DFT results

When LaYbH₂O₄ [Pm, No. 6] is calculated with TASK (remark: 4f levels left out), the calculated Eg^dir is 5.923 eV. We ran MGGAC on AlNi₂Cu₅ [C2/m, No. 12] and found that its mean density of states in a window of roughly ±0.2 eV centred on EF is 0.375 states/eV per atom. We ran hybrid DFT (HSE06) on NiPtCuAl₃ [Pmm2, No. 25] (remark: doubtful: it includes the strain energy of another functional's geometry) and found that its formation energy per atom is -0.34 eV/atom. When 4H-GeC [P63mc] (-4.5% uniaxial strain along [0001]) is calculated with r2SCAN+D3(BJ)-ATM, the calculated Eg^dir is 2.846 eV. When TiIrO₃ [R3c, No. 161] is calculated with DFT (r2SCAN), the theoretical density is 8.846 g/cm^3, the average nearest-neighbor distance ⟨dNN⟩ is 1.989 Å, the a-axis lattice constant is 5.024 Å, the c-axis length is 14.85 Å and the average distance from the Ir site to its 6 nearest neighbors is 2.100 Å. Experiment gives unstrained CdGeAs2 (I-42d) a band gap of 0.53 eV. We ran hybrid DFT (HSE06) on chalcopyrite cadmium germanium arsenide (biaxially strained by -1.2% in the (100) plane) and found that its calculated Eg^dir is 0.514 eV. We ran AM05 on TiWN [P4/nmm] (remark: doubtful: it includes the strain energy of another functional's geometry) and found that its formation energy per atom is -1.20 eV/atom. We ran MACE-MPA-0 (machine-learned potential) on Au8Li [I4/mmm] and found that its c44 is 31.00 GPa, its ν (Hill average) is 0.412, its isotropic aggregate VP is 3.002 km s⁻¹, its speed of sound (shear waves, polycrystal) is 1.163 km s⁻¹ and its Debye temperature (elastic) is 150.9 K. When LiLaTe2 [R-3m] is calculated with AM05, the electron effective mass m* is 0.38 mₑ. When C₄H₁₂F₄O₂S₂Sn₂ [P-1, No. 2] (6 GPa) is calculated with HISS+SOC, the calculated band gap is 5.31 eV. We ran DFT (PBEsol) on Tl₂LiMnH₆ [P-3m1, No. 164] (2 GPa) and found that its calculated band gap is 0.00 eV. When C₇H₁₀NO₅P [P-1, No. 2] (2 GPa) is calculated with r2SCAN+D3(BJ)-ATM, the directional harmonic mean hole mass ⟨1/mh*⟩⁻¹ is 1.964 mₑ. Experiment gives Cl (Cmce) at ambient pressure a volume of 28.35 Å³/atom (100 K, diffraction). We ran DFT (LDA) on chlorine [Pbca, No. 61] (4 GPa) and found that its mean atomic volume is 19.1 Å^3/atom. We ran r2SCAN+rVV10 on TaTiPtSe₆ [Cm, No. 8] (2 GPa) and found that its longest Ti bond length in the first coordination shell is 2.616 Å and its volumetric strain is -5.050 %. When BaCaTe2 [P4/mmm] (on the lattice of BaSrTe2) is calculated with DFT (r2SCAN), the incompressibility is 26 GPa. When Pb2SnSeTe2 [Immm] is calculated with N12 (remark: doubtful: it includes the strain energy of another functional's geometry), the formation energy per atom is -0.33 eV/atom.